Task: estimate the PET-MAD-S 1.6 (machine-learned potential) result for ScMoC2 in P63/mmc (remark: without LO-TO splitting).
Answer: highest Γ-point phonon frequency 728 1/cm

Task: estimate the SOGGA result for Sr3MgN in Pm-3m (remark: without LO-TO splitting).
Answer: highest Γ-point phonon frequency 186 1/cm

Q: What does PET-OMat-S (machine-learned potential) give for ZrAgZn2 in Fm-3m (remark: without LO-TO splitting)?
A: The highest Γ-point phonon frequency is 201 1/cm.

Q: What does PET-OMat-S (machine-learned potential) give for trigonal TiMo2CN2 in No. 156 (remark: without LO-TO splitting)?
A: The highest Γ-point phonon frequency is 700 1/cm.

Q: What does PET-OMAD-S (machine-learned potential) give for orthorhombic Al4NP2Bi in No. 25 (remark: without LO-TO splitting)?
A: The highest Γ-point phonon frequency is 484 1/cm.

Q: What does DFT-PBEsol give for WIn2SbO8 in Cmmm (remark: without LO-TO splitting)?
A: The highest Γ-point phonon frequency is 792 1/cm.

Q: What does DFT-r2SCAN give for tetragonal Fr2MnI2Cl4 in No. 139 (biaxial ε_∥ = -1%, (001) plane) (remark: without LO-TO splitting)?
A: The highest Γ-point phonon frequency is 341 1/cm.

Task: estimate the DFT-r2SCAN result for CuAlSTe in Cc (+3% biaxial strain in the (001) plane, other dimensions held) (remark: without LO-TO splitting).
Answer: highest Γ-point phonon frequency 379 1/cm

Task: estimate the DFT-r2SCAN result for tetragonal Ta2Mo5 in No. 139 (remark: without LO-TO splitting).
Answer: highest Γ-point phonon frequency 270 1/cm

Q: What does DFT-r2SCAN give for trigonal ordered Ga0.25Al0.75As in No. 164 (remark: without LO-TO splitting)?
A: The highest Γ-point phonon frequency is 367 1/cm.

Q: What does DFT-HSE06 give for CdYZn4 in P6/mmm (remark: without LO-TO splitting)?
A: The highest Γ-point phonon frequency is 184 1/cm.

Q: What does optB88-vdW give for InBi in P4/nmm (remark: without LO-TO splitting)?
A: The highest Γ-point phonon frequency is 111 1/cm.

Task: estimate the DFT-r2SCAN result for orthorhombic In2Ga2N3As in No. 25 (biaxial ε_∥ = +3.6%, (010) plane) (remark: without LO-TO splitting).
Answer: highest Γ-point phonon frequency 535 1/cm

Task: estimate the DFT-r2SCAN result for tetragonal ordered Cs0.25K0.25Rb0.5MgSb in No. 107 (remark: without LO-TO splitting).
Answer: highest Γ-point phonon frequency 266 1/cm

Task: estimate the Stillinger-Weber (force field) result for rhombohedral ordered Cd0.2Hg0.8Se0.2Te0.8 in No. 160 (+4.5% biaxial strain in (11-20), no Poisson relaxation) (remark: without LO-TO splitting).
Answer: highest Γ-point phonon frequency 203 1/cm

Task: estimate the PET-OMat-S (machine-learned potential) result for trigonal PbGe5 in No. 156 (remark: without LO-TO splitting).
Answer: highest Γ-point phonon frequency 255 1/cm

Task: estimate the PET-OMAD-S (machine-learned potential) result for orthorhombic Cu2GeSe3 in No. 44 (remark: without LO-TO splitting).
Answer: highest Γ-point phonon frequency 260 1/cm

Task: estimate the DFT-r2SCAN result for tetragonal CsSrH2F in No. 123 (pressurized to 1 GPa) (remark: without LO-TO splitting).
Answer: highest Γ-point phonon frequency 1121 1/cm

Task: estimate the PET-MAD-S 1.6 (machine-learned potential) result for tetragonal Ga5NAs4 in No. 119 (remark: without LO-TO splitting).
Answer: highest Γ-point phonon frequency 464 1/cm

Task: estimate the r²SCAN+D4 result for orthorhombic Si2CN4 in No. 41 (+1% biaxial strain in (001), no Poisson relaxation) (remark: without LO-TO splitting).
Answer: highest Γ-point phonon frequency 2305 1/cm

Task: estimate the DFT-HSE06 result for tetragonal Ti2Cd in No. 139 (remark: without LO-TO splitting).
Answer: highest Γ-point phonon frequency 301 1/cm

Q: What does PET-MAD-S 1.6 (machine-learned potential) give for tetragonal ordered MgGe0.5Sn0.5 in No. 139 (remark: without LO-TO splitting)?
A: The highest Γ-point phonon frequency is 235 1/cm.

Q: What does SOGGA give for orthorhombic CsAu2PSe4 in No. 23 (pressurized to 1.5 GPa) (remark: without LO-TO splitting)?
A: The highest Γ-point phonon frequency is 427 1/cm.

Task: estimate the DFT-r2SCAN result for B2 CoGa in No. 221 (biaxial ε_∥ = +2%, (111) plane) (remark: without LO-TO splitting).
Answer: highest Γ-point phonon frequency 257 1/cm

Q: What does DFT-HSE06 give for tetragonal CoNi2Zn3 in No. 123 (remark: without LO-TO splitting)?
A: The highest Γ-point phonon frequency is 256 1/cm.

Task: estimate the DFT-PBEsol result for cubic LaYPd2 in No. 225 (remark: without LO-TO splitting).
Answer: highest Γ-point phonon frequency 137 1/cm

Q: What does DFT-PBEsol give for trigonal CoCu2Sn2 in No. 156 (pressurized to 16 GPa) (remark: without LO-TO splitting)?
A: The highest Γ-point phonon frequency is 276 1/cm.

Q: What does rigid-ion Morse (force field) give for high-pressure clinoenstatite (MgSiO3) (pressurized to 4 GPa) (remark: without LO-TO splitting)?
A: The highest Γ-point phonon frequency is 952 1/cm.
When MgSiO3 (R-3) at ambient pressure is measured, the highest zone-centre phonon is 802 cm⁻¹ (powder, 293 K, Raman spectroscopy).

Task: estimate the DFT-r2SCAN result for cubic WMnFeAl in No. 216 (biaxial ε_∥ = -1%, (001) plane) (remark: without LO-TO splitting).
Answer: highest Γ-point phonon frequency 375 1/cm

Q: What does BEEF-vdW give for hexagonal MoPtS2Se2 in No. 187 (remark: doubtful: it relaxed to a cell whose proportions differ from the given one's by over 8%; without LO-TO splitting)?
A: The highest Γ-point phonon frequency is 328 1/cm.

Q: What does DFT-PBEsol give for HfZrGe2O8 in I-4m2 (remark: without LO-TO splitting)?
A: The highest Γ-point phonon frequency is 887 1/cm.

Q: What does PET-OMat-S (machine-learned potential) give for tetragonal BaCdAu2Ga in No. 119 (remark: without LO-TO splitting)?
A: The highest Γ-point phonon frequency is 126 1/cm.